Calculated properties

Compound & Symmetry & Case & Method & Remark & Result & experiment \\
\hline
tantalum dioxyfluoride & P4/mmm & +0.75% uniaxial strain along [110] & HSE06@PBE & - & theoretical smallest direct gap 4.321 eV & unstrained TaO2F (Pm-3m): optical gap 4.1 eV (powder, diffuse reflectance) \\
Ba2LaTaO6 & R-3 & -1.5% uniaxial strain along [0001] & PBE & - & mean strain normal to the load axis 0.422 % & - \\
silver sulphide & Cmcm & - & PBEsol & - & min. optical phonon freq. at Γ (imag. as negative) 30.04 cm^-1 & - \\
ordered In0.5Al0.5As0.5P0.5 & P3m1 & - & r2SCAN & - & mean atomic volume 24.3 Å³ per atom & - \\
ScInN2 & P4/mmm & +3.6% uniaxial strain along [110], other dimensions held & PET-OMat-S (machine-learned potential) & without LO-TO splitting & top zone-centre optical mode 497 cm^-1 & - \\
ordered Ta0.4Nb0.6C & R-3m & -0.5% biaxial strain in the (0001) plane & PBE & - & out-of-plane strain normal to (0001) 0.370 % & - \\
NbW3Se8 & Imm2 & -4.5% uniaxial strain along [001], other dimensions held & GFN1-xTB (tight binding) & - & theoretical bandgap 0.00 eV & - \\
ordered Ba0.5Sr0.5HfO3 & Pmm2 & +3% biaxial strain in the (100) plane, other dimensions held & PBE & - & strain energy per atom 27.00 meV atom⁻¹ & - \\
TiCrAlC & P-3m1 & -2% biaxial strain in the (0001) plane & PBE & - & out-of-plane strain normal to (0001) 1.306 % & - \\
In2GaN3 & P3m1 & - & MACE-MPA-0 (machine-learned potential) & - & C44 45.81 GPa; Voigt-Reuss-Hill Poisson ratio ν_VRH 0.303; empirical Vickers hardness estimate 8.220 GPa; polycrystalline longitudinal sound velocity 5.473 km/s; aggregate shear-wave velocity V_S 2.908 km/s; θ_D from elastic constants 395.2 K & - \\
MnCoNi2 & Pmmm & +1% uniaxial strain along [001] & PBEsol & - & cell length a 2.463 Å; cell parameter along the b axis 3.485 Å; c lattice constant 4.990 Å; mass density 8.964 g/cc; avg. NN distance r_NN 2.450 Å; d_min(Co–first shell) 2.458 Å & - \\
zirconium germanate & Pmmn & - & r2SCAN & - & harmonic mean of the directional hole effective masses 1.660 mₑ & - \\
Fe3Co2 & Fmmm & -1% biaxial strain in the (100) plane & MEAM (force field) & - & mean atomic volume 11.4 Å³ per atom & - \\
Ba2LaSbO6 & R-3 & -2% biaxial strain in the (0001) plane & LDA & - & strain energy per atom 8.603 meV atom⁻¹; mean in-plane normal stress in the tension-positive convention -4.170 GPa & - \\
wurtzite GaP & P63mc & - & revPBE & - & theoretical bandgap 1.31 eV & GaP (P63mc): band gap 2.19 eV (nanostructure, film, 10 K, photoluminescence excitation) \\
CaCd2Sb2 & P-3m1 & - & PET-MAD-S 1.6 (machine-learned potential) & - & C44 16.84 GPa; Voigt-Reuss-Hill Poisson ratio ν_VRH 0.284; polycrystalline longitudinal sound velocity 3.474 km/s; aggregate shear-wave velocity V_S 1.909 km/s; θ_D from elastic constants 206.4 K & - \\
IrPt2CuAl2 & P-4m2 & - & PBEsol & doubtful & mean density of states in a window of roughly ±0.2 eV centred on E_F 0.456 states/eV per atom & - \\
Ca5OTe4 & I4/mmm & - & PBE+D3 & - & E_form -1.80 eV per atom & - \\
FeCo2PdNi4 & P-4m2 & - & r²SCAN+rVV10 & - & mean density of states in a window of roughly ±0.2 eV centred on E_F 0.761 states/eV per atom; spin polarization near the Fermi level -63.35 %; largest single-site spin moment (m_max) 2.972 Bohr magnetons & - \\
Ca2ZrSnO6 & P4/mmm & - & MACE-MPA-0 (machine-learned potential) & without LO-TO splitting & top zone-centre optical mode 790 cm^-1 & - \\
Na2ZnTaO4 & P-6m2 & - & SevenNet-l3i5 (machine-learned potential) & - & mean atomic volume 14.4 Å³ per atom & - \\
cubic BZO & Pm-3m & - & WC & - & E_form -3.54 eV per atom & formation enthalpy -1779 kJ/mol (cubic perovskite, powder, 298.15 K, bomb calorimetry) \\
gallium(III) nitride & - & +2% biaxial strain in the (0001) plane, other dimensions held & PBE & - & min. optical phonon freq. at Γ (imag. as negative) 137.6 cm^-1; mean clamped-ion dielectric constant 6.288; long-wavelength index of refraction (isotropic average) 2.508 & unstrained GaN (wurtzite, P63mc): electronic permittivity 5.4, refractive index 2.33 (visible range) \\
GdCo2SnGe & I4mm & - & PET-OMat-S (machine-learned potential) & - & incompressibility 97 GPa & - \\